Calculated properties

| Compound | Symmetry | Case | Theory | Remark | Result | experiment |
|---|---|---|---|---|---|---|
| CaGaGeH | P3m1 | - | DFT-LDA | - | lowest zone-center optical phonon frequency (negative if imaginary) 154.6 cm^-1 | - |
| matlockite-type BaFCl | P4/nmm | - | PET-OMat-S (machine-learned potential) | - | volume per atom 24.3 Å^3/atom | volume = 23.56 Å³/atom (diffraction) |
| O8ScSi2Ta | I-4m2 | - | SevenNet-0 (machine-learned potential) | - | heat of formation -2.96 eV atom⁻¹ | - |
| GaIn5N6 | Cm | - | MACE-MPA-0 (machine-learned potential) | - | volume per atom 15.3 Å^3/atom | - |
| CoNi2Si6 | Immm | +3% strain along the [100] axis, no transverse cell relaxation | DFT (PBEsol) | - | electronic density of states near the Fermi level (within about 0.2 eV) 0.172 states/eV per atom; σ (uniaxial, tension positive) 8.144 GPa | - |
| Nb2O8TaV | Cmmm | - | r2SCAN meta-GGA | - | magnetic moment per atom 0.31 μB/atom | - |
| theta-CuGa2 | P4/mmm | - | rSCAN | doubtful: it includes the strain energy of another functional's geometry | heat of formation 0.04 eV atom⁻¹ | - |
| Al2CoRh | P4/mmm | - | PET-OMat-S (machine-learned potential) | - | C44 118.2 GPa; ν_VRH 0.271; polycrystalline longitudinal sound velocity 6.604 km s⁻¹; isotropic aggregate VS 3.702 km s⁻¹; θD from elastic constants 527.3 K | - |
| FeNi3O8Si2 | Pmc21 | - | r2SCAN meta-GGA | - | max. atomic spin moment ms 3.640 μ_B | - |
| AlAs2Ga2N | I-4m2 | - | DFT-LDA | without LO-TO splitting | highest Γ-point phonon frequency 470 cm^-1 | - |
| β-Ge3N4 | P63/m | -2% uniaxial strain along [0001] | HSE06@PBE | - | calculated band gap 3.33 eV | - |
| N3NbTa2 | P-6 | fixed Ta2VN3 cell | DFT (PBEsol) | - | electronic density of states near the Fermi level (within about 0.2 eV) 0.094 states/eV per atom | - |